aluminium oxide, (100)-cut slab, thickness ≈ 12 Å, In substituted for the outermost Al | DFT-PBEsol | E_vac − E_VBM 6.58 eV
ordered Ta₀.₅Nb₀.₅N in Cm, neutral Vac_Ta (site 1 of 2), 24-atom supercell, referenced to the pure elements | PW91 (remark: doubtful: it includes the strain energy of another functional's geometry) | defect formation enthalpy ΔHf 3.05 eV
PtPdSi₂ in Pmc2₁, As_Si (next to 4 Pd, 2 Pt and 2 Si), (010) biaxial strain ε∥ = +2.4% (ordered-cell indexing), 12.5% As | DFT-PBEsol | lattice parameter along the a axis 3.616 Å | lattice parameter b 5.929 Å | unit cell dimension c 5.680 Å | mean dopant-site bond length (CN = 8) 2.683 Å | atomic volume change ΔΩ/Ω0 1.097 %
YScAl₂N₄ in R3̄m | DFT-PBEsol | harmonic mean of the directional hole effective masses 0.449 mₑ | isotropic shear modulus μ (Hill approximation) 128.3 GPa | polycrystalline Young's modulus (Hill) 320.7 GPa | stiffness matrix element C11 402.9 GPa | stiffness matrix element C12 133.4 GPa
SnGeSe2 in Pmc21, sheet, 1 layer | DFT (LDA) (remark: doubtful: it includes the strain energy of another functional's geometry) | formation energy -0.14 eV atom⁻¹
Nb₄CN₂ in I4̄m2 | DFT-PBEsol | lattice parameter along the a axis 4.379 Å | unit cell dimension c 8.694 Å | theoretical density 8.201 g/cm³ | average nearest-neighbor distance ⟨dNN⟩ 2.152 Å | shortest interatomic distance d_min 2.130 Å
PdPtGeSi in Pm | DFT-PBE | mean interatomic distance between platinum and its 10 nearest neighbouring atoms 2.727 Å | mean interatomic distance between palladium and its 10 nearest neighbouring atoms 2.731 Å
ordered GaTe₀.₅Se₀.₅ in P6₃mc, neutral Vac_Ga (next to 1 Ga and 3 Se), 72-atom supercell | r²SCAN+D3(BJ)-ATM | computed widest band gap in the vicinity of the Fermi level 0.683 eV | computed energy gap between occupied and unoccupied states 0.000 eV [experiment: GaTe0.5Se0.5 (alloy, monoclinic, C2/m): band gap 1.8 eV (nanostructure, photoluminescence)]